Calculated properties

TiVGe in I4/mmm
functional: r2SCAN
formation energy: -0.6 eV per atom

RhGe2 in Fm-3m
functional: vdW-DF3-opt2
elastic modulus C44: 15.97 GPa
ν_H: 0.445
isotropic aggregate V_P: 4.337 km/s
S-wave velocity of the polycrystalline material: 1.367 km/s
θ_D^el: 180.1 K

ZrTaNi₂Ge₄ in P4mm
functional: r2SCAN
mean atomic volume: 15 Å³/atom

CrIBr₂ in C2, spins alternating (001) planes
functional: HSE12
calculated band gap: 2.7 eV

BaAu₂HfSe₄ in I222
functional: PBEsol
B_0: 33 GPa

Sr₂CdGeN in P2₁/m, -3% biaxial strain in the (001) plane
functional: r2SCAN+D3(BJ)
remark: doubtful
strain energy per atom: 15.39 meV per atom

PtPdPb₄ in P4/mmm
functional: r2SCAN
D(E) averaged from about 0.2 eV below to about 0.2 eV above E_F: 0.496 states/eV per atom

C₂₄H₁₆F₄I₂N₂ in P1̄, +2.4% uniaxial strain along [010]
functional: RS-DDH
calculated band gap: 5.3 eV

thallium lead trichloride in Pnma, on the lattice of TlPbBr3
functional: r2SCAN0
remark: doubtful: a control may not isolate what it is meant to, or may not be quite as described
calculated direct gap E_g,dir: 5.068 eV

Ti₂Cr₂CN₃ in Cmm2, +1.5% uniaxial strain along [001], other dimensions held
functional: MACE-MPA-0 (machine-learned potential)
strain energy per atom: 1.885 meV per atom
tension-positive uniaxial stress: 4.285 GPa

Ag2Co2TeO6 in C2/m
functional: PBEsol
D(E) averaged from about 0.4 eV below to about 0.4 eV above E_F: 0.542 states/eV per atom
spin polarization near E_F: -67.72 %
largest single-site spin moment (m_max): 2.539 μ_B

Co₂Cu₄AgNi in Pmm2
functional: MACE-MPA-0 (machine-learned potential)
mean atomic volume: 12 Å³/atom

Cs₂AlH₄F in P4/mmm
functional: SevenNet-0 (machine-learned potential)
formation energy: -0.8 eV per atom

SrAu₄In₂ in I4/mmm
functional: PET-MAD-S 1.6 (machine-learned potential)
remark: without LO-TO splitting
highest-frequency Γ mode without LO–TO splitting: 193 1/cm

BeAg₂SnSe₄ in I4̄
functional: PBEsol
formation energy: -0.3 eV per atom

Fe₆Co₅Ni in Immm
functional: r2SCAN
mean atomic volume: 11 Å³/atom

Pt₂NiCu₉ in Cmmm, +1.5% biaxial strain in the (001) plane
functional: r2SCAN
longest Cu bond length in the first coordination shell: 2.712 Å
(001) out-of-plane strain: -2.417 %

SrMnWO₆ in P312
functional: r2SCAN
B_0: 110 GPa

MgSn3Se3Te in Pmm2
functional: PBEsol
calculated band gap: 0.0 eV

Ta8Pt in I4/mmm
functional: PBEsol
formation energy: -0.2 eV per atom

BaAg₂SiS₃Se in Cmc2₁
functional: PBEsol
directionally averaged hole effective mass (harmonic mean): 0.447 m₀
highest phonon frequency at q = 0 for the cell used in the calculation: 515.0 1/cm
relative energy vs. Cm ordering: -0.522 meV per atom

PtIr2Si2 in P-3m1
functional: PBEsol
formation energy: -0.6 eV per atom

AlNb3 in Immm
functional: PBEsol
D(E) averaged from about 0.2 eV below to about 0.2 eV above E_F: 0.999 states/eV per atom
Fermi velocity averaged over the Fermi surface: 3.267 10⁵ m/s

boron monoselenide in R3̄m, at 4 GPa
functional: HSE06+D3
volume change: -9.515 %

Co₆Al₂BC in R3̄m
functional: PET-OMat-S (machine-learned potential)
remark: without LO-TO splitting
highest-frequency Γ mode without LO–TO splitting: 793 1/cm

C₇H₃F₂N in P2₁/m, at 6 GPa
functional: rVV10
remark: doubtful
directionally averaged hole effective mass (harmonic mean): 2.051 m₀

zirconium monotelluride in P6̄m2
functional: RPA@r2SCAN
formation energy: -1.1 eV per atom

M-niobium pentoxide, -2% uniaxial strain along [110]
functional: r2SCAN+SOC
mean atomic volume: 14 Å³/atom
measured: unstrained Nb2O5 (I4/mmm): volume = 14.29 Å³/atom (diffraction)

Sc₃Te₂S₂ in C2/m
functional: PBEsol
D(E) averaged from about 0.2 eV below to about 0.2 eV above E_F: 0.471 states/eV per atom

Hg₄ZnSe₄Te in Imm2, -2% biaxial strain in the (001) plane
functional: Stillinger-Weber (force field)
mean atomic volume: 28 Å³/atom

L10 NiFe in P4/mmm, +1.12% shear strain between [100] and [001]
functional: PET-OMat-S (machine-learned potential)
strain energy per atom: 0.535 meV per atom
tangential stress: 1.363 GPa

CsPH in C2/m, on the lattice of CsAsH
functional: r2SCAN
B_0: 8 GPa